Simulation summary

monoclinic SnCu4SiS6 (Cm, no. 8), biaxially strained by -2.4% in the (001) plane by DFT-LDA → cell volume per atom 17 Å^3/atom
rhombohedral sulfur (R-3, no. 148), at 0.5 GPa by DFT-LDA → cell volume per atom 20 Å^3/atom [experimental value: S (R-3) at ambient pressure: volume = 23.56 Å³/atom (183 K, diffraction)]
cubic Sr3AsCl3 (Pm-3m, no. 221) by GGA-PBEsol → cell volume per atom 31 Å^3/atom
monoclinic ScYNa2SeS3 (Pm, no. 6) by r2SCAN+SOC → cell volume per atom 22 Å^3/atom
Ti4ZrN4 (I4/m) by GGA-PBEsol → cell volume per atom 11 Å^3/atom
Cu2CdGeS3Te (Cm) by r²SCAN → cell volume per atom 22 Å^3/atom
tetragonal scandium tantalate (I-4m2, no. 119) by GGA-PBEsol → cell volume per atom 13 Å^3/atom
orthorhombic Ir5PdMo2 (Amm2, no. 38) by r²SCAN → cell volume per atom 14 Å^3/atom
BaPt2Zn2 (I4/mmm), at 1 GPa by CHGNet 0.3.0 (machine-learned potential) → cell volume per atom 21 Å^3/atom
trigonal ZrLa2N3 (P-3m1, no. 164) by PET-OMAD-S (machine-learned potential) → cell volume per atom 16 Å^3/atom
orthorhombic Ir2VTaO8 (Immm, no. 71), biaxially strained by +1% in the (001) plane by r²SCAN → cell volume per atom 11 Å^3/atom
ScCo2Hf (Fm-3m) by r²SCAN → cell volume per atom 16 Å^3/atom
tetragonal BiZrSc (I4/mmm, no. 139) by GGA-PBEsol → cell volume per atom 23 Å^3/atom
orthorhombic vanadium disilicide (Fddd, no. 70), biaxially strained by -1% in the (100) plane by r2SCAN+rVV10 → cell volume per atom 12 Å^3/atom [experimental value: unstrained VSi2 (P6422): volume = 12.82 Å³/atom (diffraction)]
BP (R-3m) by GGA-PBEsol → cell volume per atom 12 Å^3/atom [experimental value: BP (F-43m): volume = 11.68 Å³/atom (diffraction)]
tetragonal GaAgZr4 (I422, no. 97), -2.4% uniaxial strain parallel to [100] by HISS → cell volume per atom 21 Å^3/atom
yavapaiite-type ZrBaP2O8 by DFT-LDA → cell volume per atom 14 Å^3/atom
tetragonal GaCsTe2 (P42/m, no. 84) by GGA-PBEsol → cell volume per atom 52 Å^3/atom [experimental value: GaCsTe2 (C2/c): volume = 38.40 Å³/atom (diffraction)]
orthorhombic Pb3Fe2Mn (Cmmm, no. 65) by r²SCAN → cell volume per atom 21 Å^3/atom
orthorhombic AuSr2Si (Amm2, no. 38) by r²SCAN → cell volume per atom 29 Å^3/atom
orthorhombic Cl3F (Cmc21, no. 36), at 2 GPa by rVV10 → cell volume per atom 21 Å^3/atom
hexagonal TiZrHf2N4 (P-6m2, no. 187) by r²SCAN → cell volume per atom 11 Å^3/atom
antifluorite Na2S (Fm-3m) by N12 → cell volume per atom 23 Å^3/atom [experimental value: volume = 23.39 Å³/atom (diffraction)]
CaZn4Se5 (I-4m2) by DFT-LDA → cell volume per atom 24 Å^3/atom